ScPdP in Pnma, (210) surface by r2SCAN → specific surface energy 1.14 J m⁻²
HgCd2O3 in R-3m, Hg-site Cu (CuHg) by the study of a defect (r²SCAN, against HSE06's band edges, with one trapped carrier's self-interaction removed) → energy of formation of the defect with the Fermi energy at the gap centre, in the growth limit that favours it 0.82 eV, defect formation energy at mid-gap on the lowest-energy site under the most favorable growth conditions 0.82 eV
(11-20) RbUCl6 surface in R-3 by the study of adsorption in HSE06 (starting from r²SCAN+rVV10's structures) → E_ads of CO (HSE06) -0.01 eV
(131) V20Si4C7P surface in Cmm2 by r2SCAN → specific surface energy 2.97 J m⁻²
La2Fe2Si2C in C2/m by r2SCAN → modulus of elasticity in shear 51 GPa, modulus of elasticity in tension 126 GPa
YCuSb2 in P4/nmm by r2SCAN → ρ 7.19 g/cm³, signed distance to the hull of all other phases (positive above) 0 meV per atom, cohesive energy of the solid 3.98 eV atom⁻¹, total density of states (TDOS) at EF 0.30 per eV per atom
Sc5GeTe4 in R-3m by r²SCAN+rVV10 → volume per atom 24.5 Å3/atom
In5SnSb3Te in P1 by HSE06+D3 → calculated band gap 0.53 eV
AgZnF3 in Pm-3m by r²SCAN+rVV10 → net spin moment 0.00 μB per atom
La36W5O66(SO6) in P-1 by r2SCAN → net spin moment 0.00 μB per atom
(100) ZrVCo surface in Amm2 by r2SCAN → specific surface energy 2.34 J m⁻²
HoFe2Ge2 in I4/mmm by r2SCAN (remark: 4f moments left out) → net spin moment 1.05 μB per atom; vs experiment: saturation moment per atom = 1.94 μB (along c, 2 K, SQUID magnetisation at 55 kOe)